RTP (rubidium titanyl phosphate) was studied in revTPSS, where its bulk modulus equals 83 GPa. Within B3LYP, Al3H3Mn2O14Si3 in P21/m is found to have a lattice constant a of 8.738 Å, a lattice constant b of 5.794 Å, a lattice constant c of 9.778 Å and a cell angle β of 109.46 degrees. Within r2SCAN, B1 yttrium monosulfide is found to have an elastic constant C33 of 243 GPa, an elastic constant C44 of 26.5 GPa and an elastic constant C66 of 26.5 GPa. In the lab, it shows a C44 of 30 GPa. FeGa3 in P42/mnm was studied in optB88-vdW, where its longitudinal speed of sound equals 5.21 km/s, its transverse speed of sound equals 3.05 km/s and its Debye temperature equals 397 K. Experimentally, it has a Debye temperature of 382 K (single crystal, calorimetric, T^3 term of heat capacity below 3 K). CsPbI2Br in Pnma (on the r2SCAN+rVV10 structure) was studied in r2SCAN0, where its theoretical least direct gap equals 3.23 eV. Ta4AlC3 in P63/mmc was studied in vdW-DF2, where its bulk modulus equals 210 GPa. Experiment gives Ta4AlC3 (P63/mmc) a bulk modulus of 261 GPa (high-pressure X-ray diffraction). Within vdW-DF3-opt2, Na2O2 in P-62m is found to have an energy of formation of -1.22 eV per atom. Experimentally, it has a formation enthalpy of -504.6 kJ/mol (298 K). Within B3LYP, TaCl5 in C2/m (remark: it relaxed far from the starting structure) is found to have a lattice constant a of 29.417 Å, a lattice constant b of 26.179 Å, a lattice constant c of 9.682 Å and a cell angle β of 90.42 degrees. Within LAK, Dy4GaS9Sb in Aea2 is found to have an energy of formation of -1.77 eV per atom. Within PBE, Cu2Sb in P4/nmm is found to have a lattice constant a of 4.031 Å and a lattice constant c of 6.161 Å. Experiment gives it a = 4.001, c = 6.103 Å (295 K, powder XRD). Within vdW-DF3-opt2, bixbyite indium(III) oxide in Ia-3 is found to have a volume of 13.3 Å³ per atom. As measured, it has a volume of 12.94 Å³/atom (diffraction). Within HSEsol, AsS2Tl in P21/c is found to have a lattice constant a of 6.118 Å, a lattice constant b of 11.254 Å, a lattice constant c of 12.289 Å and a cell angle β of 104.62 degrees. orthorhombic CuFe2S3 was studied in rVV10, where its lattice constant a equals 6.257 Å, its lattice constant b equals 10.998 Å and its lattice constant c equals 6.363 Å. Experiment gives CuFe2S3 (Pnma) a = 6.22, b = 11.1, c = 6.46 Å (diffraction, on the paper's own axes). chalcopyrite copper aluminum sulfide (on the r2SCAN structure) was studied in r2SCANh, where its theoretical band gap equals 3.00 eV. Experiment gives it a band gap of 3.49 eV (chalcopyrite, 300 K, direct, electroreflectance). Within LDA, pyrite-type RuS2 in Pa-3 is found to have a lattice constant a of 5.550 Å. As measured, it has a = 5.58 Å (pyrite). Within PBE0, tetragonal TlInSe2 in I4/mcm (on the r2SCAN+rVV10 structure) is found to have a theoretical least direct gap of 1.71 eV. Experimentally, it has a smallest direct gap of 1.36 eV (TlSe type, single crystal, forbidden direct transition fit, optical absorption).